CrC in Fm-3m, +0.8% biaxial strain in the (110) plane | revTPSS | net magnetic moment μ 0.84 μB per atom
tetragonal Fe₂B in I4/mcm | WC | net magnetic moment μ 1.20 μB per atom [observed: net moment = 1.27 μB/atom (at a low temperature, by magnetometry, on a single crystal)]
tetragonal VAu₃ in I4/mmm | HSE06 hybrid DFT (remark: not the ground state) | net magnetic moment μ 0.68 μB per atom
VCrB4 in Pmmm | DFT (PBEsol) | net magnetic moment μ 0.13 μB per atom
tetragonal InMnSn in P4/nmm | rev-vdW-DF2 | net magnetic moment μ 1.07 μB per atom
monoclinic ZrVSi₂O₇ in C2 | DFT-LDA | net magnetic moment μ 0.27 μB per atom
Mg3Mn3Se4Te2 in P3m1, +1% biaxial strain in the (0001) plane | DFT-LDA (remark: not the ground state) | net magnetic moment μ 1.25 μB per atom
D03 Fe₃Ga | DFT (PBEsol) | net magnetic moment μ 1.47 μB per atom
tetragonal Mn₂Fe₂Ni in I4mm, under uniaxial strain of +1% in the [001] direction, other dimensions fixed | DFT (PBEsol) (remark: doubtful) | net magnetic moment μ 0.86 μB per atom
tetragonal BaCo₂Sb₂ in I4/mmm, with the lattice vectors of BaRh₂Sb₂ | HSE06 hybrid DFT | net magnetic moment μ 0.93 μB per atom
rhombohedral NaLi₂MoF₆ in R-3, under uniaxial strain of +3% in the [0001] direction, other dimensions fixed | TASK | net magnetic moment μ 0.30 μB per atom
FeCo2In2Ga2 in Fmmm | PBEsol+SOC (remark: doubtful: the run may have ended in a false, metastable or unconverged electronic or spin state) | net magnetic moment μ 0.13 μB per atom
MgVI4 in R-3m, +3.6% uniaxial strain along [11-20] | r2SCAN+rVV10 | net magnetic moment μ 0.50 μB per atom
tetragonal MoFe₂ScN in P4/mmm | optB88-vdW | net magnetic moment μ 0.00 μB per atom
orthorhombic TaRuFeZn in Imm2 | HSE06 hybrid DFT (remark: doubtful: it relaxed to a cell whose proportions differ from the given one's by over 8%) | net magnetic moment μ 0.34 μB per atom
MnCoSe2 in P-4m2 | rVV10 (remark: doubtful) | net magnetic moment μ 0.36 μB per atom